Computed values

PBEsol run on SrTiO3 (P4mm, No. 99), at 1.5 GPa finished: volume = 12 Å³ per atom [measured: SrTiO3 (Pm-3m) at ambient pressure: volume 11.91 Å³/atom (diffraction)]
optB88-vdW run on SrSnBr4 (P4/nmm, No. 129), at 4 GPa finished: volume = 27 Å³ per atom
MACE-MPA-0 (machine-learned potential) run on Pb5Ge2Si5 (P3m1), at 4 GPa finished: volume = 26 Å³ per atom
PET-OMat-S (machine-learned potential) run on ZrTi4N5 (R-3m, No. 166), -1% [0001] uniaxial strain finished: volume = 10 Å³ per atom
MACE-MPA-0 (machine-learned potential) run on ScGaO3 (R-3, No. 148) finished: volume = 11 Å³ per atom
PET-OMat-S (machine-learned potential) run on AlNO4 (I-4, No. 82) finished: volume = 11 Å³ per atom
LDA run on hunchunite (Au2Pb), (110) biaxial strain, ε = +2.4% finished: volume = 21 Å³ per atom [measured: unstrained Au2Pb (Fd-3m): volume 20.75 Å³/atom (diffraction)]
PET-OMat-S (machine-learned potential) run on TiTaCoAl3 (Amm2, No. 38), (010) biaxial strain, ε = +1.5% finished: volume = 15 Å³ per atom
MACE-MPA-0+D3(BJ) (machine-learned potential) run on ScAlN2 (C2/m, No. 12), (010) biaxial strain, ε = +1.6% finished: volume = 10 Å³ per atom
PBE run on PbTi2SnO6 (P4/mmm, No. 123), at 4.5 GPa finished: volume = 12 Å³ per atom
SevenNet-l3i5 (machine-learned potential) run on CuF (I4/mmm, No. 139) finished: volume = 12 Å³ per atom
SevenNet-0 (machine-learned potential) run on cubic antiperovskite Ca3NP finished: volume = 21 Å³ per atom [measured: volume 21.16 Å³/atom (diffraction)]
WC run on Pb2SSe (P4/mmm, No. 123), +2% [001] uniaxial strain finished: volume = 28 Å³ per atom
r²SCAN+rVV10 run on TaIrCo2 (P4/mmm, No. 123) finished: volume = 13 Å³ per atom
SevenNet-0 (machine-learned potential) run on Rb2Sn2O3 (R-3m, No. 166), (0001) biaxial strain, ε = +1% finished: volume = 25 Å³ per atom [measured: unstrained Rb2Sn2O3 (R-3m): volume 23.07 Å³/atom (diffraction)]
LAK run on TiSi2GeO8 (P-1, No. 2), at 12 GPa finished: volume = 9 Å³ per atom
PBEsol run on Ni3Pd (R-3m, No. 166) finished: volume = 12 Å³ per atom
LDA run on RuSi2 (Fm-3m) finished: volume = 15 Å³ per atom
PET-OMat-S (machine-learned potential) run on tetragonal PbTiO3 (P4mm, No. 99), (001) biaxial strain, ε = +1% (remark: doubtful: it relaxed to a cell whose proportions differ from the given one's by over 8%) finished: volume = 14 Å³ per atom [measured: unstrained PbTiO3 (P4mm): volume 12.62 Å³/atom (298 K, diffraction)]
PBE run on CoAgSi2 (Pmn21, No. 31) finished: volume = 14 Å³ per atom
PET-MAD-S 1.6 (machine-learned potential) run on pyrochlore Cd2Ta2O7 finished: volume = 13 Å³ per atom [measured: volume 12.71 Å³/atom (diffraction)]
PET-MAD-S 1.6 (machine-learned potential) run on Au5Bi (R32, No. 155), +0.8% [1-100] uniaxial strain (remark: doubtful: it relaxed to a cell whose proportions differ from the given one's by over 8%) finished: volume = 19 Å³ per atom
rev-vdW-DF2 run on MoSSe (P63mc, No. 186) finished: volume = 19 Å³ per atom
PBEsol run on Sn2CO6 (C222, No. 21) finished: volume = 16 Å³ per atom
rVV10 run on Sn2Ge2SSe3 (Pm, No. 6) finished: volume = 26 Å³ per atom
SevenNet-l3i5 (machine-learned potential) run on ZrWAl6 (C2/m, No. 12), (001) biaxial strain, ε = +2% finished: volume = 16 Å³ per atom
MACE-MPA-0 (machine-learned potential) run on Ag3Cu2CoSn2 (R3m, No. 160) finished: volume = 17 Å³ per atom
PBEsol run on TiPbCSn (P3m1, No. 156) finished: volume = 20 Å³ per atom
rev-vdW-DF2 run on HfPtSi (F-43m, No. 216), +1% [001] uniaxial strain finished: volume = 19 Å³ per atom [measured: unstrained HfPtSi (Pnma): volume 15.91 Å³/atom (diffraction)]
SevenNet-l3i5 (machine-learned potential) run on CaSc2HfO6 (R32, No. 155) finished: volume = 12 Å³ per atom
Tersoff (force field) run on Si5Ge3 (P-43m), at 0.5 GPa finished: volume = 21 Å³ per atom
SevenNet-l3i5 (machine-learned potential) run on wolframite NiWO4, +2% [100] uniaxial strain (remark: not the ground state) finished: volume = 11 Å³ per atom [measured: unstrained NiWO4 (P2/c): volume 10.65 Å³/atom (diffraction)]